crystal & space group & system & method & remark & result & observed \\
\hline
zinc(II) sulfide (ZnS) & R3m & antimony-for-sulfur substitution (SbS) (site 1 of 3), 1 out of 12 & PBEsol+D3 & doubtful: the moment doesn't fit the electron count, so bands are partly filled on this k-mesh & net spin moment of the cell 0.555 μB; largest spin moment on one atom 0.264 μB & - \\
CoPdNi & P3m1 & (11-20) surface, 3.9 Å film & GGA-PBEsol & - & surface energy 2.3 J/m2 & - \\
SnHfSiGeO$_8$ & I$\bar{4}$m2 & - & GGA-PBEsol & - & static permittivity 16 & - \\
Nb$_3$CN$_2$ & P$\bar{6}$m2 & neutral nitrogen-on-carbon antisite defect (NC), 24-atom supercell & r²SCAN & - & mean outward shift of the defect site's first shell of neighbours 0.005 Å; largest shift of a host atom 0.012 Å & - \\
Ta3NbS8 & C2/m & neutral Nb-on-Ta antisite (site 1 of 2), 24-atom cell, from the pure elements & PBE+D3(BJ) & - & defect formation energy 0.0 eV & - \\
SnTiHf$_2$S$_8$ & - & 2D sheet & GGA-PBE & - & electron affinity 5.7 eV & - \\
WSiC$_2$ & P3m1 & nitrogen-for-carbon substitution (NC) (next to 4 Si), biaxially strained by -0.5% in the ordered crystal's own (0001) plane, 1 out of 16 & GGA-PBEsol & - & substitution energy -1.7 eV & - \\
dinickel boride (Ni$_2$B) & I4/mcm & (101) facet, t$_{film}$ = 6.5 Å & PBE+rVV10L & doubtful: it includes the strain energy of another functional's geometry & surface energy 2.6 J/m2 & - \\
Mn3VAl2B4 & Cm & - & GGA-PBEsol & - & density of states within about 0.4 eV of the Fermi level 0.597 states/eV per atom; energy of mixing from Mn2AlB2 and V2AlB2 in the Cmmm structure -6.246 meV/atom & - \\
PbHfBa$_2$O$_6$ & P4/mmm & - & PW91 & - & calculated band gap 0.0 eV & - \\
barium peroxide (BaO$_2$) & Immm & neutral lithium in an interstitial position ($\mathrm{Li_{i}}$), (100) biaxial strain ε = -1.6%, 24-atom cell, O-rich limit & LAK & doubtful: it includes the strain energy of another functional's geometry & defect formation energy 1.9 eV & - \\
ordered Sn$_{0.25}$Ge$_{0.625}$Si$_{0.125}$ & P3m1 & antimony-for-tin substitution (SbSn) (next to 1 Ge and 3 Si), 1 out of 8 & GGA-PBE & doubtful & substitution energy 0.3 eV & - \\
Ni & Fm-3m & Zn substituting for Ni, 1 in 27 & WC & doubtful & net spin moment of the cell 16.04 μB & - \\
ordered Cd$_{0.5}$Zn$_{0.5}$Ga$_2$O$_4$ & F$\bar{4}$3m & germanium-for-gallium substitution (GeGa), 1 out of 8 & r²SCAN & doubtful: it includes the strain energy of another functional's geometry & substitution energy 2.3 eV & - \\
beta-mercuric sulfide & - & (110) facet, t$_{film}$ = 14.6 Å & GGA-PBE & - & surface energy 0.2 J/m2 & - \\
ZrCuSiAs & P4/nmm & Hf substituting for Zr, 25% Hf & GGA-PBEsol & - & lattice constant a 3.633 Å; lattice constant c 9.513 Å; mean distance from the doped site to its 8 nearest neighbours 2.756 Å; change in volume per atom -0.381 % & - \\
ordered SnSe$_{0.5}$Te$_{0.5}$ & C2/m & 2D sheet, 1-layer & rev-vdW-DF2 & - & mean electron mass 0.09 m_e & - \\
BaFe2Se3 & Pnma & - & GGA-PBEsol & not the ground state & volume 23 Å³/atom & volume = 25.21 Å³/atom (300 K, diffraction) \\
α-cadmium(II) sulfate & - & (100) facet, t$_{film}$ = 6.5 Å & GGA-PBEsol & - & electron affinity 4.6 eV & - \\
SnSi$_3$CGe$_3$ & Cm & - & BLYP & - & hole mass (harmonic mean over directions) 0.190 m_e & - \\
NiPtFe$_2$ & Pmmm & (110) facet, t$_{film}$ = 8.5 Å & WC & doubtful: it includes the strain energy of another functional's geometry & surface energy 2.2 J/m2 & - \\
monoclinic NaOH & P21/m & neutral H interstitial, 24-atom cell & GGA-PBE & doubtful & net spin moment of the cell 0.375 μB; largest spin moment on one atom 0.035 μB & - \\
rock-salt NaCl & Fm-3m & neutral Cl vacancy, 32-atom cell & HSE06@PBE & - & calculated widest gap near the Fermi level 4.752 eV; calculated gap between filled and empty levels 0.840 eV; net spin moment of the cell 1 μB; largest spin moment on one atom 0.014 μB & undoped NaCl (NaCl structure, Fm-3m): band gap = 8.6 eV \\
Cd4Se3Te & Cm & - & GGA-PBE & - & volume 31 Å³/atom & - \\
ordered W$_{0.5}$Mo$_{0.5}$N & Imm2 & (100) facet, t$_{film}$ = 7.2 Å & GGA-PBE & - & mean distance to the nearest neighbour 2.126 Å; distance between the film's outermost nuclei 5.616 Å; shortest distance between two atoms 2.070 Å & - \\
Al$_6$Cu$_2$Ru & P$\bar{3}$m1 & neutral copper-site vacancy (VCu), 36-atom cell, chemical potentials of the pure elements & GGA-PBE & - & defect formation energy 1.0 eV & - \\
ordered Sn$_{0.2}$Ge$_{0.8}$ & Imm2 & arsenic-for-germanium substitution (AsGe) (site 5 of 5), 12.5% As doping & PBE+D3(BJ) & - & density of states within about 0.4 eV of the Fermi level 0.199 states/eV per atom & - \\
WTa & - & film, in (010) orientation,, ~9 Å slab cut parallel to the {110} planes of the cubic parent structure & GGA-PBE & - & calculated band gap 0.0 eV & - \\
AlBAsSb & R3m & (11$\bar{2}$0) facet, t$_{film}$ = 3.9 Å & GGA-PBE & - & mean distance to the nearest neighbour 2.173 Å; distance between the film's outermost nuclei 2.592 Å; shortest distance between two atoms 2.034 Å & - \\
LiMg2 & P-3m1 & (10-10) surface, 10.9 Å film & GGA-PBEsol & - & mean distance to the nearest neighbour 3.048 Å; distance between the film's outermost nuclei 9.003 Å; shortest distance between two atoms 2.993 Å & - \\
HfTi3O8 & I-42m & - & GGA-PBEsol & doubtful: the cell and its end members may not have kept one structure & energy of mixing from HfO2 and TiO2 in the P42/nmc structure -8.655 meV/atom & - \\
alpha-Sr2VO4 & I4/mmm & (001) surface, 18.8 Å film & r²SCAN & - & density of states within about 0.2 eV of the Fermi level 0.317 states/eV per atom; spin polarisation near the Fermi level 94.29 %; largest spin moment on one atom 0.798 μB & - \\